Within PBE+D3(BJ), orthorhombic GaSBr (Pmmn, No. 59) is found to have a heat of formation of -0.79 eV/atom. YScAlN3 (Imm2) was studied in GGA-PBE, where its hole eff. mass (directional harmonic avg.) equals 0.385 m0. Within PBE+D3(BJ), tetragonal ordered Cd0.5Zn0.5Te (P-4m2, No. 115) (+2.4% equibiaxial strain in (110), other strain components zero) is found to have an electron band mass of 0.06 m0. tetragonal NbTiN2 (P4/mmm, No. 123) was studied in GGA-PBEsol, where its electronic density of states near the Fermi level (within about 0.2 eV) equals 0.431 states/eV per atom and its mean Fermi velocity ⟨vF⟩ equals 8.409 10⁵ m/s. Ru (Fm-3m) was studied in r²SCAN, where its electronic density of states near the Fermi level (within about 0.2 eV) equals 1.044 states/eV per atom, its mean Fermi velocity ⟨vF⟩ equals 7.058 10⁵ m/s, its Hill shear modulus equals 193.3 GPa, its aggregate Young's modulus Y (VRH) equals 486.0 GPa, its elastic stiffness coefficient c11 equals 501.5 GPa and its elastic stiffness coefficient c12 equals 249.4 GPa. As measured, Ru (P63/mmc) has a shear modulus of 172.6 GPa and a Young's modulus of 414 GPa (annealed). tetragonal YTaO4 (P-4m2, No. 115) was studied in GW (G₀W₀@PBEsol), where its computed VBM–CBM gap equals 3.81 eV. When YTaO4 (P2/c) is measured, the optical gap is 5.1 eV (at an unstated temperature, from absorption and luminescence, on a powder). Within PET-OMAD-S (machine-learned potential), tetragonal TaAs (I4_1md, No. 109) is found to have a bulk modulus K of 179 GPa. Within GGA-PBE, tetragonal Ba2TiNbO6 (P4/mmm, No. 123) ((001) plane strained biaxially by -1%) is found to have a length of lattice vector a of 4.035 Å, a unit-cell parameter c of 8.200 Å, a theoretical density of 6.360 g/cc, an average nearest-neighbour interatomic distance of 2.183 Å and an out-of-plane strain normal to (001) of 0.679 %. chalcopyrite ZnSnP2 (I-42d) was studied in HSE06@PBE, where its computed lowest direct band-gap energy E_dir equals 1.661 eV. When it is measured, the band gap is 1.45 eV (chalcopyrite, 300 K, direct, undoped). rhombohedral NiFe (R-3m, No. 166) (uniaxial strain ε = +2% along [11-20]) was studied in MACE-MPA-0 (machine-learned potential), where its volume equals 11.5 Å³/atom. In experiments on unstrained NiFe (P4/mmm), the volume is 11.49 Å³/atom (diffraction). HfPtS4 (P2/m) was studied in PBE+D3(BJ), where its heat of formation equals -0.99 eV/atom. hexagonal YNi4Al (P-6m2, No. 187) ((10-10) plane strained biaxially by +2%) was studied in GGA-PBE, where its unit-cell parameter c equals 3.942 Å, its theoretical density equals 6.632 g/cc, its average nearest-neighbour interatomic distance equals 2.511 Å, its shortest Al–neighbor distance in the first coordination shell equals 2.439 Å, its longest center-to-vertex distance in the Al coordination polyhedron equals 2.481 Å and its out-of-plane strain normal to (10-10) equals -1.682 %.